{"formula": "SnBiSbTe₄", "sg": "R3m", "xc": "rev-vdW-DF2", "formation energy per atom [eV per atom]": -0.08}
{"formula": "ordered Zr₀.₂Ti₀.₈N", "sg": "Immm", "case": "at 1.5 GPa", "xc": "PET-MAD-S 1.6 (machine-learned potential)", "average volume per atom [A^3/atom]": 10.1}
{"formula": "InBSb2", "sg": "R3m", "case": "at 2 GPa", "xc": "DFT-PBE", "calculated band gap E_g [eV]": 0.00}
{"formula": "Ga₂AlSb₃", "sg": "I4̄m2", "case": "[110], [001] shear strain component = +2.25%", "xc": "DFT-PBEsol", "remark": "doubtful: the gap is so narrow that the bands may be crossed or inverted", "calculated band gap E_g [eV]": 0.02}
{"formula": "ordered Zr₀.₅Ti₀.₅O₂", "sg": "Cmmm", "case": "(001) plane strained biaxially by -1%", "xc": "rigid-ion Morse (force field)", "elastic strain energy [meV atom⁻¹]": 3.438, "average in-plane normal stress (+ tensile, − compressive) [GPa]": -4.807}
{"formula": "Zr₂TiGeO₈", "sg": "Cm", "case": "(100) plane strained biaxially by +3%", "xc": "DFT-PBEsol", "remark": "doubtful", "orientationally averaged effective hole mass (harmonic average) [m₀]": 5.558}
{"formula": "MoAl₂", "sg": "I4₁/amd", "case": "at 4 GPa", "xc": "PW91", "remark": "doubtful: the average over energy may be far from the value at the Fermi level itself, and can even change the other way", "electronic DOS in a window of about ±0.4 eV centered on the Fermi energy [states/eV per atom]": 0.765}
{"formula": "ordered Ga₀.₆Al₀.₄P₀.₆As₀.₄", "sg": "Imm2", "xc": "DFT-HSE06", "calculated band gap E_g [eV]": 2.18}
{"formula": "Ca₅As₃H", "sg": "P6₃/mcm", "xc": "DFT (LDA)", "remark": "doubtful: the gap is so narrow that the bands may be inverted", "electron effective mass m* [m₀]": 0.94}
{"formula": "ordered In₀.₅Al₀.₅N", "sg": "P3m1", "xc": "PBE0", "calculated lowest direct bandgap [eV]": 2.899, "expt.": "In0.5Al0.5N (alloy, wurtzite, P63mc): optical gap 2.56 eV (film, sputtered on sapphire, degenerate n-type 10^20-10^21 cm-3, Burstein-Moss shifted)"}
{"formula": "LaAu", "sg": "Cmcm", "case": "(001) plane strained biaxially by +0.5%", "xc": "DFT-r2SCAN", "average volume per atom [A^3/atom]": 27.8}
{"formula": "AlBiO₄", "sg": "P3₁21", "xc": "DFT-PBEsol", "remark": "doubtful: it includes the strain energy of another functional's geometry", "formation energy per atom [eV per atom]": -1.52}
{"formula": "BaNaP₆", "sg": "Cm", "case": "[001], [010] shear strain component = +2.25%", "xc": "DFT (LDA)", "electronic DOS in a window of about ±0.2 eV centered on the Fermi energy [states/eV per atom]": 0.192}
{"formula": "ordered Sr₀.₅Ca₀.₅TiO₃", "sg": "I4̄2m", "xc": "DFT-r2SCAN", "remark": "doubtful", "electron effective mass m* [m₀]": 0.85}
{"formula": "AlCoTeSe", "sg": "P3m1", "xc": "DFT (LDA)", "average volume per atom [A^3/atom]": 18.0}
{"formula": "CdPbSTe", "sg": "P3m1", "xc": "DFT-PBEsol", "orientationally averaged effective hole mass (harmonic average) [m₀]": 0.391}
{"formula": "B1 RbF", "xc": "PW91", "average volume per atom [A^3/atom]": 23.3, "expt.": "volume 22.43 Å³/atom (diffraction)"}
{"formula": "Sn₄PbGeS₆", "sg": "C2/m", "xc": "DFT-r2SCAN", "formation energy per atom [eV per atom]": -0.40}
{"formula": "cubic InN", "case": "(001) plane strained biaxially by -3%", "xc": "DFT-r2SCAN", "elastic strain energy [meV atom⁻¹]": 13.46, "average in-plane normal stress (+ tensile, − compressive) [GPa]": -4.635}
{"formula": "MgGeSn2N4", "sg": "I-4", "xc": "DFT (LDA)", "calculated band gap E_g [eV]": 0.00}
{"formula": "ordered In₀.₇₅Ga₀.₂₅Sb", "sg": "P3m1", "case": "(0001) plane strained biaxially by +4.5%", "xc": "TPSS", "calculated band gap E_g [eV]": 0.00}
{"formula": "ZrPtSi₂", "sg": "Pmn2₁", "case": "(001) plane strained biaxially by -1.5%", "xc": "DFT-PBEsol", "length of lattice vector a [Å]": 4.003, "length of lattice vector b [Å]": 5.664, "lattice parameter c [Å]": 5.380, "density [g/cm³]": 9.324, "average nearest-neighbour interatomic distance [Å]": 2.545, "shortest Zr–neighbor distance in the first coordination shell [Å]": 2.732}
{"formula": "CuCo₇", "sg": "Cmm2", "xc": "PET-OMat-S (machine-learned potential)", "frequency of the lowest Γ-point optical mode (negative values denote imaginary frequencies) [cm⁻¹]": 128.1}
{"formula": "LiPd₂FeO₄", "sg": "C2/m", "case": "(010) plane strained biaxially by +3%", "xc": "PET-OMat-S (machine-learned potential)", "elastic strain energy [meV atom⁻¹]": 17.09, "average in-plane normal stress (+ tensile, − compressive) [GPa]": 7.713}
{"formula": "ordered PbTe₀.₅S₀.₅", "sg": "Fmmm", "case": "at 4 GPa", "xc": "DFT-PBE", "electronic DOS in a window of about ±0.2 eV centered on the Fermi energy [states/eV per atom]": 0.308}
{"formula": "HfPbTe₂Se₂", "case": "2D form", "xc": "DFT-HSE06", "calculated band gap E_g [eV]": 0.00}
{"formula": "Cs2AgYCl6", "sg": "Fm-3m", "xc": "SevenNet-l3i5 (machine-learned potential)", "average volume per atom [A^3/atom]": 32.0}
{"formula": "vacancy-ordered double perovskite Rb2SnCl6", "sg": "Fm-3m", "case": "+3% uniaxial strain along [110], other dimensions held", "xc": "DFT-r2SCAN", "calculated lowest direct bandgap [eV]": 3.073, "expt.": "unstrained Rb2SnCl6 (Fm-3m): optical gap 4.42 eV (powder, diffuse reflectance)"}
{"formula": "MgMoO₄", "sg": "Cmcm", "xc": "DFT-PBEsol", "orientationally averaged effective hole mass (harmonic average) [m₀]": 1.354, "G_H [GPa]": 40.93, "isotropic Young's modulus in the Voigt–Reuss–Hill (VRH) scheme [GPa]": 100.6, "Hill-averaged Poisson ratio": 0.229, "aggregate compressional wave velocity V_P [km s⁻¹]": 5.466}
{"formula": "Cu6Al5", "sg": "C2/c", "xc": "DFT-PBEsol", "shortest Cu–neighbor distance in the first coordination shell [Å]": 2.430, "distance from Cu to its farthest first-shell neighbor [Å]": 2.669}
{"formula": "YCuOSe", "sg": "R3m", "xc": "MACE-MPA-0 (machine-learned potential)", "stiffness matrix element C44 [GPa]": 13.04, "Hill-averaged Poisson ratio": 0.377, "aggregate compressional wave velocity V_P [km s⁻¹]": 4.294, "polycrystalline transverse sound velocity [km s⁻¹]": 1.906, "elastic Debye temperature θ_D [K]": 243.2}
{"formula": "ordered PbZr₀.₅Ti₀.₅O₃", "sg": "Pmm2", "case": "+1.5% [100] uniaxial strain, lateral dimensions fixed", "xc": "DFT-PBEsol", "calculated lowest direct bandgap [eV]": 2.312}